First-principles data

According to rSCAN, monoclinic O₆S₂TiZr₃ in Pm, no. 6 has a computed smallest valence-to-conduction band gap at the same k-point of 2.027 eV.
When BeF2 (P3121) is measured, the formation enthalpy is -1027 kJ/mol (298 K, Kubaschewski thermochemical tables). At the PBE level, alpha-quartz BeF2 in P3121 shows a formation enthalpy of -3.21 eV/atom.
At the PBE level, cubic K₂NaAlF₆ (potassium sodium aluminum fluoride) in Fm-3m, no. 225 (+1.5% biaxial strain in the (111) plane, other dimensions held) shows an average nearest-neighbor distance of 2.110 Å, a minimum distance from F to its nearest neighbors of 1.845 Å and a longest F bond length in the first coordination shell of 1.845 Å.
At the PBE+SOC level, an ultrathin sheet of AsSSbTe₂ (-1% biaxial strain in its plane) shows a computed smallest valence-to-conduction band gap at the same k-point of 0.740 eV.
At the PBE level, cubic intermetallic Y₃Fe₄Zn₄ in I-43m, no. 217 shows a lattice constant a of 7.423 Å.
According to PBE, anatase O₂Ti in I4₁/amd, no. 141 (-2.25% uniaxial strain along [001], other dimensions held) has an average nearest-neighbor distance of 1.940 Å, a minimum distance from Ti to its nearest neighbors of 1.940 Å and a longest Ti bond length in the first coordination shell of 1.987 Å.
At the PBE+D3(BJ) level, monoclinic HfS₂Se₂Zr in Pm, no. 6 (+0.8% uniaxial strain along [010]) shows a lattice constant a of 5.895 Å, a b of 3.707 Å, a c lattice constant of 6.344 Å, a density of 5.891 g/cm3, an average nearest-neighbor distance of 2.582 Å and a minimum distance from Zr to its nearest neighbors of 2.553 Å.
At the GFN1-xTB (tight binding) level, cubic C₃Ge₅ in P-43m, no. 215 (-2% uniaxial strain along [001]) shows a computed E_gap of 0.00 eV.
At the PBE level, cubic Mo₆Co₆B (molybdenum cobalt boride) in Fd-3m, no. 227 shows a magnetic moment per atom of 0.10 μB per atom.
According to LDA, tetragonal intermetallic NaGa₄ in I4/mmm, no. 139 (-3.6% biaxial strain in the (001) plane) has a N(E) within ~0.2 eV of E_F of 0.198 states/eV per atom.
As measured, BN (hexagonal layered, P63/mmc) has a smallest direct gap of 6.36 eV (film, 300 K, photocurrent excitation spectroscopy). At the GLLB-SC level, orthorhombic BN in Fmm2, no. 42 (-3.6% biaxial strain in the (010) plane) shows a computed smallest valence-to-conduction band gap at the same k-point of 7.545 eV.
According to PET-OMat-S (machine-learned potential), cubic intermetallic Fe₃Zn in Pm-3m, no. 221 (remark: without LO-TO splitting) has an ω_max(Γ) of 277 cm⁻¹.
According to SCAN, tetragonal SnF₄ (tin fluoride) in I4/mmm, no. 139 (-1.6% biaxial strain in the (001) plane) has an effective mass of electrons of 0.55 m_e.
At the HSE06 level, monoclinic GaAl₇P₈ (gallium aluminum phosphide) in Pm, no. 6 (-1% uniaxial strain along [010]) shows a computed smallest valence-to-conduction band gap at the same k-point of 2.673 eV.
According to PBE0@PBE, zircon-type AsO₄Y (+1.6% uniaxial strain along [100]) has a computed E_gap of 6.36 eV.
When InAs (F-43m) is measured, the formation enthalpy is -58.6 kJ/mol (298 K). According to revTPSS, wurtzite InAs in P63mc (remark: doubtful: it includes the strain energy of another functional's geometry) has a formation enthalpy of -0.17 eV/atom.
According to PET-MAD-S 1.6 (machine-learned potential), tetragonal Hf₂NbMo₂C₅ (hafnium niobium molybdenum carbide) in I4/mmm, no. 139 has an arithmetic mean of the Voigt and Reuss shear moduli of 135.0 GPa, an isotropic Young's modulus in the Voigt–Reuss–Hill (VRH) scheme of 344.5 GPa, a C11 of 428.2 GPa, a C12 of 236.3 GPa, a C13 of 98.69 GPa and a C33 of 578.5 GPa.
According to SCAN, 1T-CrS₂ (+2.4% uniaxial strain along [1-100]) has a N(E) within ~0.2 eV of E_F of 0.490 states/eV per atom, a Fermi-surface average of v_F of 4.127 10⁵ m/s, a spin polarization ratio near the Fermi energy of 65.47 % and a largest atomic spin magnetic moment of 2.659 Bohr magnetons.
At the HSE03 level, an ultrathin sheet of MoSe₂ (molybdenum selenide) shows a computed E_gap of 0.00 eV.
At the MACE-MPA-0 (machine-learned potential) level, LaYO3 in P-3m1 (+1% biaxial strain in the (10-10) plane) shows a cell volume per atom of 15.3 Å³/atom.
At the PBEsol level, orthorhombic ClCuGaP in I2₁2₁2₁, no. 24 (+2% biaxial strain in the (100) plane, other dimensions held) shows an average nearest-neighbor distance of 2.311 Å, a minimum distance from Cu to its nearest neighbors of 2.204 Å and a longest Cu bond length in the first coordination shell of 2.204 Å.
According to PBE, monoclinic TiWNi₂Si₄ (titanium tungsten nickel silicide) in P2/m, no. 10 (at 8 GPa) has a cell volume per atom of 12.8 Å³/atom.
According to PET-OMat-S (machine-learned potential), orthorhombic Fe₃NiB₂ (iron nickel boride) in Fmm2, no. 42 (+2.25% shear strain between [001] and [100]) has an energy difference ΔE with respect to the unstrained lattice of 1.634 meV per atom and a shear stress of 2.639 GPa.
At the GFN1-xTB (tight binding) level, trigonal Ge₄SiSn in P3m1, no. 156 (-2.25% biaxial strain in the (11-20) plane, other dimensions held) (remark: without LO-TO splitting) shows an ω_max(Γ) of 377 cm⁻¹.
At the RPBE level, cubic Sr₂SnTiO₆ (strontium tin titanium oxide) in Fm-3m, no. 225 (+2.4% uniaxial strain along [110], other dimensions held) shows a computed E_gap of 3.06 eV.
According to PBEsol, tetragonal HgLu₂O₄ (mercury lutetium oxide) in I4/mmm, no. 139 has a N(E) within ~0.2 eV of E_F of 0.082 states/eV per atom.
According to RPBE, monoclinic CN₂NbTa₂ in Pm, no. 6 (-1.5% biaxial strain in the (100) plane) has a N(E) within ~0.2 eV of E_F of 0.222 states/eV per atom.
In experiments on AlN (F-43m), the smallest direct gap is 5.93 eV (film, spectroscopic ellipsometry). According to PBE0, cubic AlN (aluminum nitride) in F-43m, no. 216 (+2% biaxial strain in the (111) plane) has a computed smallest valence-to-conduction band gap at the same k-point of 5.569 eV.
According to PBE, tetragonal TaNbO₅ (tantalum niobium oxide) in I4mm, no. 107 (remark: doubtful) has a reciprocal of the direction-averaged inverse hole effective mass of 1.518 m_e.
At the PET-OMAD-S (machine-learned potential) level, cubic Pb₂NbZrO₆ (lead niobium zirconium oxide) in Fm-3m, no. 225 (+1.5% uniaxial strain along [110], other dimensions held) shows an energy difference ΔE with respect to the unstrained lattice of 2.174 meV per atom and a σ (uniaxial, tension positive) of 3.294 GPa.
At the r2SCAN level, monoclinic Mg₄ZnCdO₆ (magnesium zinc cadmium oxide) in Pm, no. 6 shows a cell volume per atom of 10.0 Å³/atom.
At the revTPSS level, cubic HoAs (holmium arsenide) in Fm-3m, no. 225 (+3% biaxial strain in the (110) plane) (remark: not the ground state; doubtful) shows a N(E) within ~0.2 eV of E_F of 0.526 states/eV per atom and a spin polarization ratio near the Fermi energy of -65.61 %.